{"compound": "LuN", "space_group": "Fm-3m", "system": "+0.8% biaxial strain in the (001) plane", "experiment": "unstrained LuN (rock-salt, Fm-3m): band gap 1.6 eV", "method": "DFT-LDA", "calculated band gap [eV]": 0.00}
{"compound": "trigonal ordered SnS1.75Se0.25", "space_group": "P3m1", "method": "GGA-PBEsol", "remark": "doubtful: it includes the strain energy of another functional's geometry", "formation energy [eV/atom]": -0.43}
{"compound": "orthorhombic SrPbGeO4", "space_group": "P212121", "system": "+2.25% biaxial strain in the (010) plane, other dimensions held", "method": "GGA-PBE", "remark": "doubtful: the k-points may have missed a band edge, or a crossing of bands", "electron effective mass [m_e]": 1.04}
{"compound": "trigonal WGeC2", "space_group": "P3m1", "method": "GGA-PBEsol", "density [g/cm³]": 9.443, "mean distance to the nearest neighbour [Å]": 1.982, "lattice constant a [Å]": 3.184, "lattice constant c [Å]": 22.47, "mean distance from the Ge site to its 4 nearest neighbours [Å]": 1.975}
{"compound": "trigonal vanadium tantalum carbide V3Ta3C4", "space_group": "P-3m1", "system": "at 5 GPa", "method": "GGA-PBEsol", "calculated band gap [eV]": 0.00}
{"compound": "α-Ti", "experiment": "shear modulus 43 GPa (α hcp), Young's modulus 116 GPa (α, hcp, annealed), C11 162.4 GPa (hcp, single crystal, 298 K), C12 92 GPa (α, hexagonal close-packed, single crystal, 298 K, adiabatic)", "method": "GGA-PBEsol", "density of states within about 0.2 eV of the Fermi level [states/eV per atom]": 1.066, "mean Fermi velocity [10⁵ m/s]": 2.748, "shear modulus (Hill average) [GPa]": 45.26, "Young's modulus (Hill average) [GPa]": 120.5, "elastic constant C11 [GPa]": 180.0, "elastic constant C12 [GPa]": 92.88}
{"compound": "rhombohedral scandium niobium carbide ScNbC2", "space_group": "R-3m", "system": "+1% biaxial strain in the (0001) plane", "method": "r²SCAN", "remark": "doubtful: it includes the strain energy of another functional's geometry", "energy relative to the unstrained cell [meV/atom]": 3.315}
{"compound": "LaRu2As2", "space_group": "I4/mmm", "method": "DFT-LDA", "density of states within about 0.2 eV of the Fermi level [states/eV per atom]": 0.546}
{"compound": "cubic KSrZrNbO6", "space_group": "F-43m", "method": "optB88-vdW", "remark": "doubtful", "hole mass (harmonic mean over directions) [m_e]": 1.396}
{"compound": "tetragonal magnesium gadolinium germanide MgGd2Ge2", "space_group": "P4/mbm", "system": "-0.5% biaxial strain in the (100) plane", "experiment": "unstrained MgGd2Ge2 (P4/mbm): volume 22.77 Å³/atom (diffraction)", "method": "SevenNet-0 (machine-learned potential)", "volume [Å³/atom]": 23.1}
{"compound": "monoclinic yttrium gallium aluminum nitride YGa2AlN4", "space_group": "Pm", "system": "+0.8% biaxial strain in the (001) plane", "method": "PET-OMAD-S (machine-learned potential)", "energy relative to the unstrained cell [meV/atom]": 1.321, "mean in-plane stress, positive in tension [GPa]": 1.953}
{"compound": "orthorhombic Ga4N3As", "space_group": "Pmm2", "method": "GGA-PBE", "longest distance from N to its first shell of neighbours [Å]": 2.055}
{"compound": "orthorhombic intermetallic AuPtCd2Pb2", "space_group": "F222", "method": "SevenNet-l3i5 (machine-learned potential)", "volume [Å³/atom]": 24.1}
{"compound": "trigonal intermetallic HfCo2Cu", "space_group": "P3m1", "method": "GGA-PBE", "remark": "doubtful: it includes the strain energy of another functional's geometry", "formation energy [eV/atom]": 0.32}
{"compound": "monoclinic H4MnO2Br2", "space_group": "C2/m", "system": "+2% uniaxial strain along [010]", "experiment": "unstrained H4MnO2Br2 (CoCl2·2H2O type, monoclinic, C2/m): density 3.102 g/cm³ (298 K, X-ray density)", "method": "r²SCAN", "remark": "not the ground state", "lattice constant a [Å]": 7.726, "lattice constant b [Å]": 9.058, "lattice constant c [Å]": 3.877, "density [g/cm³]": 3.118, "mean distance to the nearest neighbour [Å]": 1.417, "shortest distance from O to its first shell of neighbours [Å]": 0.976}
{"compound": "tetragonal magnesium lanthanum lutetium oxide MgLaLuO4", "space_group": "I4mm", "method": "mBJ", "remark": "doubtful", "hole mass (harmonic mean over directions) [m_e]": 3.106}
{"compound": "SrCd", "space_group": "Pm-3m", "method": "PBE+D3", "remark": "without LO-TO splitting", "highest zone-center phonon [cm-1]": 97}
{"compound": "rhombohedral InB2P3", "space_group": "R3", "method": "HSE06@PBE", "calculated band gap [eV]": 1.17}
{"compound": "cubic tungsten silicide WSi2", "space_group": "Fm-3m", "experiment": "WSi2 (I4/mmm): volume 13.48 Å³/atom (diffraction)", "method": "r²SCAN", "volume [Å³/atom]": 16.7}
{"compound": "rhombohedral intermetallic Cu4PtNi2Al", "space_group": "R-3m", "system": "at 6 GPa", "method": "EAM (force field)", "volume [Å³/atom]": 11.8}
{"compound": "hexagonal ordered Hf0.25Zr0.75", "space_group": "P-6m2", "method": "DFT-LDA", "calculated band gap [eV]": 0.00}
{"compound": "HfNi2Si2", "space_group": "I4/mmm", "system": "+1.6% biaxial strain in the (001) plane, other dimensions held", "method": "GGA-PBEsol", "calculated band gap [eV]": 0.00}
{"compound": "Pb2TiSnO6", "space_group": "Pmm2", "method": "GGA-PBEsol", "lattice constant a [Å]": 3.995, "lattice constant b [Å]": 7.928, "lattice constant c [Å]": 4.150, "density [g/cm³]": 8.551, "mean distance to the nearest neighbour [Å]": 2.045, "shortest distance from Sn to its first shell of neighbours [Å]": 2.005}
{"compound": "Fe4CoPdNi2", "space_group": "Amm2", "method": "EAM (force field)", "remark": "without LO-TO splitting", "highest zone-center phonon [cm-1]": 269}